Calculated properties

optPBE-vdW predicts that MAX-phase niobium gallium carbide has a density of states within about 0.4 eV of the Fermi energy of 0.412 states/eV per atom.
HSE06 gives the point defect Sb_Si in SnGe3Si2N8 (No. 166) (1 of 4 replaced) (remark: doubtful: it includes the strain energy of another functional's geometry) a substitution energy of 5.06 eV.
WC gives elemental selenium (Se) (No. 221) an atomic volume of 21.7 Å³ per atom. As measured, Se (P21/c) has a volume of 28.47 Å³/atom (173 K, diffraction).
SG4 predicts that a (010) slab of SnZrS3 (No. 62) (7.4 Å thick film) has an EA of 4.28 eV.
r2SCAN predicts that Sb substituting for Te (site 2 of 2) in BaSrTe2 (R3m) (1 in 14) has an a-axis lattice constant of 4.757 Å, a c-axis length of 25.08 Å, a mean dopant–neighbour distance over the 6 closest atoms of 3.490 Å and a relative variation of the volume per atom of 0.245 %.
r2SCAN gives the point defect Na_Ca (site 2 of 3) in SrCa5Mg4 (No. 123) (1 of 20 replaced) a density of states within about 0.4 eV of the Fermi energy of 0.879 states/eV per atom.
LDA gives SrCoNiP2 (No. 119) (remark: doubtful: it includes the strain energy of another functional's geometry) an enthalpy of formation of -0.91 eV/atom.
HSE06 gives the point defect Ga_Ti in TiRh3 (No. 221) (1 of 8 replaced) (remark: doubtful: it includes the strain energy of another functional's geometry) a substitution energy of 1.32 eV.